Q: What does DFT-HSE06 give for magnesium niobate (MgNb<sub>2</sub>O<sub>6</sub>) [Amm2, no. 38] (same cell size and shape as MgV<sub>2</sub>O<sub>6</sub>)?
A: The calculated bandgap energy is 4.8 eV.
Measurements on unstrained MgNb2O6 (Pbcn) find an optical gap of 4.2 eV (single crystal, 15 K, optical absorption edge).

Q: What does DFT-HSE06 give for lanthanum oxytelluride (La<sub>2</sub>O<sub>2</sub>Te) [I4/mmm, no. 139]?
A: The calculated bandgap energy is 2.8 eV.

Task: estimate the DFT-HSE06 result for SrCa<sub>2</sub>As<sub>2</sub> [P-3m1, no. 164] ((0001)-plane biaxial strain: -2.4%).
Answer: calculated bandgap energy 2.3 eV

Q: What does DD-r²SCANH give for RbNa<sub>2</sub>TeF [P4/mmm, no. 123]?
A: The calculated bandgap energy is 3.2 eV.

Q: What does HSE12s give for ZrNbGa [I4/mmm]?
A: The calculated bandgap energy is 0.0 eV.

Task: estimate the SCAN+rVV10 result for PbGe<sub>2</sub>SeTe<sub>2</sub> [P3m1, no. 156].
Answer: calculated bandgap energy 0.6 eV

Task: estimate the r²SCAN0 result for Pb4STe3 [C2/m] (-0.75% uniaxial strain along [010]).
Answer: calculated bandgap energy 1.8 eV

Q: What does DFT-HSE06 give for NbAsS [Immm, no. 71] (+3% strain applied along the [001] axis)?
A: The calculated bandgap energy is 0.0 eV.

Task: estimate the DFT-HSE06 result for AlB<sub>2</sub>As<sub>2</sub>Sb [Imm2, no. 44].
Answer: calculated bandgap energy 0.0 eV

Task: estimate the DFT-HSE06 result for Zr2W2C3 [Imm2].
Answer: calculated bandgap energy 0.0 eV

Task: estimate the WC result for Cs2H2SSe [Pm].
Answer: calculated bandgap energy 2.8 eV

Q: What does LAK give for ZrNi<sub>2</sub>Cu [I4/mmm, no. 139]?
A: The calculated bandgap energy is 0.0 eV.